I1 K1 O3 (space group Pmn21, orthorhombic) by SevenNet-0 (machine-learned potential) → volume 18.7 Å³ per atom [lab value: I1 K1 O3 (P1): volume 17.78 Å³/atom (diffraction)]